Br1 Cl2 Tl1 (#8) by PET-OMat-S+D3(BJ) (machine-learned potential) -> bulk modulus B0 12 GPa
In4As3Sb (R3m), -0.5% biaxial strain in the (0001) plane by GFN1-xTB (tight binding) -> E(ε) − E(0) 0.339 meV per atom, mean biaxial stress (tension positive) -0.358 GPa
Cr1 Cu1 O2 (#63), under 3 GPa by AM05+U -> largest atomic spin magnetic moment 2.930 μ_B; vs experimental value: Cr1 Cu1 O2 (R-3m): ordered moment = 2.8 μB (for Cr, give or take 0.2, the largest moment of an elliptical helix, at 5 K, by neutron diffraction, on a single crystal)
Ca1 Mg1 O2 (#129) by r2SCAN -> E_f -2.8 eV/atom
ordered Ca₀.₂₅Sr₀.₇₅S (#123) by PET-OMAD-S (machine-learned potential) -> average volume per atom 26 Å3/atom
Al1 Ca1 F6 (#225) by TPSS (remark: doubtful: it includes the strain energy of another functional's geometry) -> E_f -3.2 eV/atom
Ag1 Co1 Hf4 (#123) by PET-OMat-S (machine-learned potential) -> average volume per atom 19 Å3/atom
Y2Ag3 (I4/mmm) by GAM -> E_f -0.1 eV/atom
Hf1 Pt2 Se8 Sn1 (#10) by HSE06+D3(BJ) -> electron effective mass m* 0.35 mₑ
Pd2 V1 Zn1 (#123), keeping the VNi₂Zn lattice by PBEsol -> lowest optical phonon frequency at Γ (imaginary shown as negative) 149.4 cm⁻¹
Ag2 Al3 Co1 (#123) by MS0 -> net magnetic moment μ 0.2 μB/atom
Nb2GaC MAX phase (P63/mmc), -0.75% biaxial strain in the (0001) plane by HSE06 -> calculated Eg 0.0 eV
FeNbVO6 (P1) by SevenNet-l3i5 (machine-learned potential) (remark: doubtful: it relaxed to a cell whose proportions differ from the given one's by over 8%) -> bulk modulus B0 89 GPa
Ag3 Cu1 (#187) by MS-PBEl (remark: doubtful) -> Fermi velocity averaged over the Fermi surface 12.14 10⁵ m/s
Au1 C2 Sn1 Ti4 (#187) by PET-OMAD-S (machine-learned potential) -> E_f -0.8 eV/atom
cubic Mn₂RuSn (#216), biaxial ε∥ = -1%, (111) plane by LDA -> net magnetic moment μ 1.6 μB/atom
Au4 La5 Y1 Zn2 (#107) by HSE06 -> average volume per atom 26 Å3/atom
wadsleyite (Mg₂SiO₄) by rigid-ion Morse (force field) -> average volume per atom 10 Å3/atom; vs experimental value: volume = 9.62 Å³/atom (diffraction)
C4 Cr1 Hf1 Si2 (#156) by PBEsol -> net magnetic moment μ 0.2 μB/atom
K2NiF4-type Rb2MgF4 (I4/mmm), +2% uniaxial strain along [100] by r2SCAN -> lowest optical phonon frequency at Γ (imaginary shown as negative) 82.04 cm⁻¹
BaP3 (C2/m) by AM05 -> calculated Eg 0.4 eV
Bi1 O8 Sb1 Sc2 (#65) by PET-OMAD-S (machine-learned potential) -> bulk modulus B0 164 GPa
layered hexagonal MgMoN₂, biaxial ε∥ = +1.5%, (101̄0) plane by PBEsol -> E(ε) − E(0) 7.502 meV per atom, mean biaxial stress (tension positive) 8.161 GPa
Pb2 Pt1 (#225) by RPA@r2SCAN -> E_f -0.2 eV/atom
ordered AlAs₀.₈Sb₀.₂ (#119) by rSCAN -> electron effective mass m* 0.35 mₑ
Ca2SCl2 (P-3m1) by LDA (remark: doubtful) -> harmonic mean of the directional hole effective masses 0.891 mₑ
sylvite (KCl), keeping the TlCl lattice by WC -> electron effective mass m* 0.45 mₑ; vs experimental value: unstrained KCl (Fm-3m): electron mass = 0.922 m_e (polaron mass, cyclotron resonance)
Lu4 Nb1 Si4 V3 (#121) by PBEsol+DMFT -> maximum dynamically screened moment of a d shell in the paramagnetic state 0.296 μ_B, maximum instantaneous local moment of a d shell 1.901 μ_B, quasiparticle mass renormalization 1.121
In4AlSb4As (Imm2) by PBEsol -> Voigt–Reuss–Hill shear modulus 22.57 GPa, E_VRH 58.32 GPa, Poisson's ratio νH in the Hill approximation 0.292, Vickers hardness HV from an empirical formula 3.408 GPa, longitudinal wave velocity of the polycrystalline aggregate 3.761 km s⁻¹, polycrystalline transverse sound velocity 2.038 km s⁻¹
Bi1 Co1 Se1 (#31) by r2SCAN (remark: without LO-TO splitting) -> highest phonon wavenumber at q = 0 (without LO–TO splitting) 253 cm⁻¹
Br6 Cs2 Li1 Sb1 (#225) by evGW0@PBEsol -> calculated Eg 3.8 eV
CaInAlF6 (P312) by r2SCAN -> average volume per atom 17 Å3/atom